vdW-DF-cx run on Sc2Ge2Te5 (P-3m1), neutral H interstitial (H_i), 36-atom simulation cell finished: calculated largest gap near E_F = 0.357 eV, calculated HOMO-LUMO energy gap ΔE_HL = 0.357 eV
DFT-LDA run on YIn2GaO6 (R3), neutral Ga interstitial (Ga_i), 40-atom simulation cell finished: calculated largest gap near E_F = 1.091 eV, calculated HOMO-LUMO energy gap ΔE_HL = 0.000 eV
GGA-PBE run on MnSe (R-3m), Bi on the Se site (BiSe), site fraction 1/14 (remark: doubtful: the moment doesn't fit the electron count, so bands are partly filled on this k-mesh) finished: calculated largest gap near E_F = 0.333 eV, calculated HOMO-LUMO energy gap ΔE_HL = 0.000 eV [measured: undoped MnSe (NaCl type, Fm-3m): band gap 2.5 eV]
PW91 run on LiZnP (F-43m) finished: calculated largest gap near E_F = 1.306 eV, calculated HOMO-LUMO energy gap ΔE_HL = 1.306 eV [measured: band gap 2.04 eV (optical measurement at room temperature)]
GGA-PBEsol run on Mg2CdZnO4 (P3m1), Cl on the O site (ClO) (next to 1 Mg and 3 Zn), doped with 6.25% chlorine finished: calculated largest gap near E_F = 0.691 eV, calculated HOMO-LUMO energy gap ΔE_HL = 0.000 eV
HSE run on MgZnSSe (P3m1), Te on the Se site (TeSe), site fraction 1/9 finished: calculated largest gap near E_F = 3.005 eV, calculated HOMO-LUMO energy gap ΔE_HL = 3.005 eV
HSE run on Bi3Te2Se (P3m1), Br on the Se site (BrSe) (site 1 of 2), site fraction 1/6 finished: calculated largest gap near E_F = 0.422 eV, calculated HOMO-LUMO energy gap ΔE_HL = 0.000 eV
AM05 run on stishovite (SiO2) (P42/mnm), neutral Si vacancy (VSi), 24-atom simulation cell (remark: doubtful: the moment doesn't fit the electron count, so bands are partly filled on this k-mesh) finished: calculated largest gap near E_F = 5.541 eV, calculated HOMO-LUMO energy gap ΔE_HL = 0.000 eV [measured: undoped SiO2 (P42/mnm): optical gap 8.75 eV (single crystal, 290 K, optical absorption threshold)]
GGA-PBEsol run on Zn4Se2STe (Pm), neutral antisite Te on the Se sublattice (TeSe) (site 1 of 2), 32-atom simulation cell finished: calculated largest gap near E_F = 0.847 eV, calculated HOMO-LUMO energy gap ΔE_HL = 0.847 eV
GGA-PBEsol run on LaYAl2O6 (R32), neutral Y-on-La antisite, 40-atom cell finished: calculated largest gap near E_F = 4.654 eV, calculated HOMO-LUMO energy gap ΔE_HL = 4.654 eV
HSE run on α-LaS2 (P21/c) finished: calculated largest gap near E_F = 1.157 eV, calculated HOMO-LUMO energy gap ΔE_HL = 1.157 eV
rSCAN run on MgZn4O5 (Cm), N on the O site (NO) (site 1 of 5), site fraction 1/15 finished: calculated largest gap near E_F = 1.102 eV, calculated HOMO-LUMO energy gap ΔE_HL = 0.110 eV [measured: Mg0.2Zn0.8O (wurtzite, P63mc): band gap 3.58 eV (film, 300 K, UV-Vis transmittance and reflectance)]
GGA-PBE run on Sb4AsTe4Br, Mg on the Sb site (MgSb) (site 4 of 4) in a sheet, doped with 12.5% magnesium finished: calculated largest gap near E_F = 0.815 eV, calculated HOMO-LUMO energy gap ΔE_HL = 0.000 eV
HSE06@PBE run on WSTe (P-3m1), under -2.25% of biaxial strain in the (0001) plane (on the ordered crystal's own axes) finished: calculated largest gap near E_F = 0.776 eV, calculated HOMO-LUMO energy gap ΔE_HL = 0.776 eV
GFN1-xTB (tight binding) run on W3MoS8 (Imm2), neutral antisite S on the W sublattice (SW) (site 2 of 2), 24-atom simulation cell finished: calculated largest gap near E_F = 0.530 eV, calculated HOMO-LUMO energy gap ΔE_HL = 0.163 eV [measured: Mo0.25W0.75S2 (alloy, P63/mmc): band gap 2.27 eV (1 layer, 300 K, scanning tunnelling spectroscopy)]
BLYP run on MgZn3O4 (P3m1) finished: calculated largest gap near E_F = 1.398 eV, calculated HOMO-LUMO energy gap ΔE_HL = 1.398 eV [measured: MgZn3O4 (alloy, P63mc): band gap 3.83 eV (film, optical absorption)]
HSEsol run on Th2CeO6 (Immm) finished: calculated largest gap near E_F = 3.569 eV, calculated HOMO-LUMO energy gap ΔE_HL = 3.569 eV
HSE06@PBE run on CdZnSe2 (R3m), Hg on the Zn site (HgZn), site fraction 1/7 finished: calculated largest gap near E_F = 1.533 eV, calculated HOMO-LUMO energy gap ΔE_HL = 1.533 eV [measured: undoped CdZnSe2 (alloy, F-43m): band gap 2.1 eV (experimental value quoted from Adachi's 2009 compilation)]
HSE03 run on ZnCdAl4O8 (F-43m) finished: calculated largest gap near E_F = 4.734 eV, calculated HOMO-LUMO energy gap ΔE_HL = 4.734 eV
HSE06+D3(BJ) run on CuPt-ordered GaAlAs2 (R3m), neutral Al vacancy, 28-atom cell finished: calculated largest gap near E_F = 0.980 eV, calculated HOMO-LUMO energy gap ΔE_HL = 0.238 eV, total magnetic moment per cell = 3 μB, maximum atom-resolved spin moment = 0.218 μB
HSE06@PBE run on Ta3NbO10 (Pm), neutral O vacancy (site 7 of 10), 28-atom cell finished: calculated largest gap near E_F = 3.557 eV, calculated HOMO-LUMO energy gap ΔE_HL = 1.367 eV
DFT-LDA run on In2SeS (P63mc) finished: calculated largest gap near E_F = 0.446 eV, calculated HOMO-LUMO energy gap ΔE_HL = 0.446 eV
PW91 run on HfTiO4 (P-421m), Nb substituting for Ti, 1 in 4 finished: calculated largest gap near E_F = 2.518 eV, calculated HOMO-LUMO energy gap ΔE_HL = 0.000 eV [measured: HfTiO4 (orthorhombic, Pbcn): optical gap 3.42 eV (film, annealed, indirect allowed transition, XPS Hf:Ti 0.38:0.62, optical absorption)]
HSE run on MgHg4S5 (I-4m2) finished: calculated largest gap near E_F = 1.019 eV, calculated HOMO-LUMO energy gap ΔE_HL = 1.019 eV
HSE run on HfZrSi2O8 (I-4m2) finished: calculated largest gap near E_F = 6.477 eV, calculated HOMO-LUMO energy gap ΔE_HL = 6.477 eV
PBE0@PBE run on SnHf3O8 (P3m1) finished: calculated largest gap near E_F = 6.402 eV, calculated HOMO-LUMO energy gap ΔE_HL = 6.402 eV
HSE06@PBE run on ZrSiC2 (R3m) finished: calculated largest gap near E_F = 1.914 eV, calculated HOMO-LUMO energy gap ΔE_HL = 1.914 eV
vdW-DF-cx run on O3-NaRhO2, biaxially strained by -3% in the (0001) plane finished: calculated largest gap near E_F = 1.372 eV, calculated HOMO-LUMO energy gap ΔE_HL = 1.372 eV [measured: unstrained NaRhO2 (R-3m): band gap 1.8 eV (298 K, UV-vis diffuse reflectance)]
rSCAN run on LaAlO3 (Imma) finished: calculated largest gap near E_F = 4.340 eV, calculated HOMO-LUMO energy gap ΔE_HL = 4.340 eV [measured: LaAlO3 (perovskite): band gap 5.6 eV (d-state bandgap)]
PBE+D3 run on InAl5As6 (P1), neutral As vacancy (site 2 of 6), 24-atom cell finished: calculated largest gap near E_F = 0.401 eV, calculated HOMO-LUMO energy gap ΔE_HL = 0.000 eV
mBJ run on Sb2Se25 (C2), far pair finished: calculated largest gap near E_F = 0.218 eV, calculated HOMO-LUMO energy gap ΔE_HL = 0.000 eV
HSE03 run on In2AlGaS6 (R3), neutral antisite Al on the In sublattice (AlIn) (site 2 of 2), 30-atom simulation cell finished: calculated largest gap near E_F = 1.798 eV, calculated HOMO-LUMO energy gap ΔE_HL = 1.798 eV